DFT results

PBEsol gives Na<sub>2</sub>Al<sub>2</sub>S<sub>3</sub>Se [C2] a theoretical band gap of 3.23 eV.
HSE06 gives MgZn<sub>2</sub>Sb<sub>2</sub> [P-3m1] a lowest optical-branch frequency at the BZ center (negative for an imaginary mode) of 48.01 cm-1.
Measurements on NaH2N (Fddd) find a volume of 11.79 Å³/atom (diffraction). r2SCAN+D4 predicts that NaH<sub>2</sub>N [Pmmn] has an atomic volume of 9.3 Å3/atom.
LDA predicts that TaTiSi [Fmmm] has a N(E) within ~0.2 eV of E<sub>F</sub> of 0.660 states/eV per atom.
vdW-DF-cx predicts that Fe2Co3Si [P-3m1] has a N(E) within ~0.2 eV of E<sub>F</sub> of 1.015 states/eV per atom, a DOS spin polarization near E<sub>F</sub> of -64.35 % and a largest single-site spin moment (m<sub>max</sub>) of 2.714 Bohr magnetons.
rVV10 gives Sn<sub>2</sub>Pt<sub>2</sub>S<sub>6</sub>TeSe [Cm] (remark: without LO-TO splitting) a highest phonon wavenumber at q = 0 (without LO–TO splitting) of 306 cm-1.
SCAN0 gives Cs<sub>2</sub>Ag<sub>2</sub>SeTe [P4mm] (cell parameters taken from Cs<sub>2</sub>Na<sub>2</sub>SeTe) a theoretical minimum vertical band gap of 2.456 eV.
WC predicts that CdHg<sub>3</sub>Se<sub>2</sub>STe [Cm] has a theoretical band gap of 0.00 eV.